Simulation summary

cesium hexafluoronickelate(IV) (Fm-3m), (110) surface, 12.5 Å slab by DFT-PBE -> conduction band minimum below the vacuum level 5.79 eV
zinc-blende SiGe, (110) surface, film thickness: 5.9 Å, termination: H by HSE06@PBE -> conduction band minimum below the vacuum level 2.87 eV
wurtzite cadmium telluride, (10-10) surface, 12.1 Å slab by BLYP -> conduction band minimum below the vacuum level 3.92 eV; vs experiment: CdTe (F-43m): electron affinity 4.28 eV
TlBiSeTe (R3m), (11-20) surface, 6.6 Å slab by HSE06@PBE -> conduction band minimum below the vacuum level 4.01 eV
CdHg2Te3 (Imm2), (010) surface, 20.7 Å film by AM05 -> conduction band minimum below the vacuum level 4.31 eV
hafnium titanate (Pc), (010) surface, 15.0 Å slab by DFT-PBE -> conduction band minimum below the vacuum level 4.34 eV
half-Heusler TiPtGe (F-43m), (110) surface, 10.5 Å film by DFT-PBEsol -> conduction band minimum below the vacuum level 4.23 eV
Zn2STe (R3m), (11-20) surface, 8.1 Å slab by HSE06@PBE -> conduction band minimum below the vacuum level 3.25 eV
BiInSe3, neutral point defect In_Bi in a sheet, 35 atoms/cell by DFT-PBE (remark: doubtful) -> conduction band minimum below the vacuum level 4.55 eV
orthorhombic magnesium germanium nitride, (010) surface, 13.3 Å slab by DFT-PBE -> conduction band minimum below the vacuum level 3.37 eV
TiGeO4 (Cmmm), (010) surface, 12.9 Å film by DFT-PBEsol -> conduction band minimum below the vacuum level 6.42 eV
Pb5S2Se2Te (R-3m), (11-20) surface, 8.6 Å slab by DFT-PBE -> conduction band minimum below the vacuum level 3.53 eV
SnGe4Si (P3m1), (11-20) surface, film thickness: 4.1 Å, termination: H by DFT-PBE -> conduction band minimum below the vacuum level 3.25 eV
zinc-blende aluminum phosphide (F-43m), (110) surface, 15.5 Å slab by r2SCAN+D3(BJ) -> conduction band minimum below the vacuum level 4.48 eV
Cd2HgCl6, neutral point defect V_Cd in a sheet, 27 atoms/cell by DFT-PBE -> conduction band minimum below the vacuum level 7.65 eV
In4Ga2TeSe5 (Cm), two-dimensional crystal, 2-layer-thick film by PBE+D4 -> conduction band minimum below the vacuum level 4.51 eV
Ge2SSe (Pmc21), sheet, 3 layers by HSE06@PBE (remark: doubtful) -> conduction band minimum below the vacuum level 3.23 eV
gallium antimonide, (110)-cut slab, roughly 9 Å in thickness, outermost Sb sites occupied by Bi by DFT-PBEsol -> conduction band minimum below the vacuum level 3.81 eV
tantalum pentoxide (Cmmm), (010) surface, 13.0 Å slab by DFT (LDA) -> conduction band minimum below the vacuum level 5.06 eV; vs experiment: Ta2O5 (phase not stated): electron affinity 3.3 eV
diamond (carbon), (111) surface, film thickness: 12.4 Å, termination: H by DFT-r2SCAN -> conduction band minimum below the vacuum level 0.43 eV
LaAgO2 (P63/mmc), (11-20) surface, 7.7 Å slab by DFT-PBE -> conduction band minimum below the vacuum level 1.85 eV
Si2CGe (P3m1), (11-20) surface, 6.9 Å slab by DFT-PBE -> conduction band minimum below the vacuum level 4.29 eV
layered alpha-lithium aluminate, (11-20) surface, 5.6 Å slab by DFT-r2SCAN -> conduction band minimum below the vacuum level 1.98 eV
ScTaO4 (C2/c), (010) surface, 10.8 Å film by DFT-r2SCAN -> conduction band minimum below the vacuum level 2.66 eV
CaAl2Si2-type BaCd2As2, (10-11) surface, 13.9 Å slab by HSE06@PBE -> conduction band minimum below the vacuum level 3.72 eV
rutile-type ZrO2 (P42/mnm), (100) surface, 4.9 Å film by DFT-PBE -> conduction band minimum below the vacuum level 3.33 eV; vs experiment: ZrO2 (phase not stated): electron affinity 2.5 eV
InAlSe2, two-dimensional crystal by DFT-r2SCAN (remark: doubtful) -> conduction band minimum below the vacuum level 4.34 eV
gallium germanium telluride, neutral point defect Ge_Te in a sheet, 24 atoms/cell by DFT-PBE (remark: doubtful) -> conduction band minimum below the vacuum level 4.53 eV
Mg2ZnO3 (P-3m1), (10-10) surface, 7.8 Å film by DFT-PBE -> conduction band minimum below the vacuum level 3.74 eV
Ga5As2Sb3 (Imm2), (100) surface, 4.2 Å slab by DFT-r2SCAN -> conduction band minimum below the vacuum level 3.80 eV
pyrochroite H2MnO2 (P-3m1), sheet, 1 layer by rev-vdW-DF2 (remark: not the ground state) -> conduction band minimum below the vacuum level 2.12 eV
In2SeS (Pmn21), (100) surface, 8.2 Å slab by DFT-r2SCAN -> conduction band minimum below the vacuum level 4.32 eV